Simulation summary

crystal & space group & theory & mean atomic volume [Å3/atom] & lab value \\
\hline
Al$_6$As$_4$SbP & Cm & WC & 23.8 & - \\
NaCl-type SnS & - & SevenNet-0 (machine-learned potential) & 25.0 & volume = 24.39 Å³/atom (diffraction) \\
zinc-blende AlP & F-43m & PBEsol & 20.5 & - \\
InAlS$_3$ & R3c & PET-MAD-S 1.6 (machine-learned potential) & 19.5 & - \\
MoB$_4$ & Immm & MACE-MPA-0 (machine-learned potential) & 8.6 & - \\
Pt$_2$GeSi & P2$_1$/m & PBEsol & 15.5 & - \\
ferroelectric orthorhombic HfO$_2$ & - & PBE & 11.4 & HfO2 (P21/c): volume = 11.53 Å³/atom (diffraction) \\
Ga$_{10}$AlSbP$_{12}$ & P1 & PBEsol & 20.6 & - \\